DFT (r2SCAN) run on WNb (Cmmm) finished: density of states within about 0.4 eV of the Fermi energy = 0.667 states/eV per atom
PET-MAD-S 1.6 (machine-learned potential) run on CSi7 (P3m1) finished: formation enthalpy = 0.24 eV atom⁻¹
HSE06@PBE run on rutile SnO2(100) slab, 4.8-Å-thick slab finished: calculated E_g (direct) = 3.353 eV [observed: bulk SnO2 (P42/mnm): band gap = 3.6 eV (300 K, optical)]
DFT (PBEsol) run on GaAlAsBi (I212121), Si substituting for Ga, under +2% of biaxial strain in the (001) plane ({001} on the underlying tetragonal axes), 12.5% Si finished: calculated HOMO-LUMO gap = 0.000 eV
PET-OMat-S (machine-learned potential) run on Si6Ge5Sn (P3m1), substitutional P on the Si site (P_Si) (site 4 of 6), 1 out of 18 finished: energy of substitution = -0.36 eV
PBE+D3(BJ) run on Sn2TeS2Se (Cm) (remark: doubtful) finished: density of states within about 0.2 eV of the Fermi energy = 0.108 states/eV per atom
DFT (PBE) run on NiFeP (P-62m) finished: density of states within about 0.4 eV of the Fermi energy = 0.607 states/eV per atom, spin polarization around the Fermi energy = -52.44 %, largest single-site spin moment (m_max) = 1.307 Bohr magnetons
vdW-DF-C09 run on ordered HfSe1.5Te0.5 (Cm) (remark: doubtful: it includes the strain energy of another functional's geometry) finished: formation enthalpy = -1.24 eV atom⁻¹
DFT (PBE) run on ordered Sc0.75In0.125Ga0.125N (Immm) (remark: doubtful: it includes the strain energy of another functional's geometry) finished: excess enthalpy over a mechanical mixture of Cmmm Sc3InN4 and Cmmm Sc3GaN4 = 7.126 meV per atom
PET-OMAD-S (machine-learned potential) run on ordered AgCuZn0.75Cd0.25 (Pmm2) finished: formation enthalpy = 0.13 eV atom⁻¹
hybrid DFT (HSE06) run on MoSTe, substitutional Bi on the Te site (Bi_Te) in a sheet, 1 out of 12 (remark: doubtful) finished: electron affinity χ = 5.85 eV
DFT (r2SCAN) run on ordered NiSb0.5As0.5 (P-6m2) finished: density of states within about 0.2 eV of the Fermi energy = 0.442 states/eV per atom, ⟨v_F⟩ = 6.329 10⁵ m/s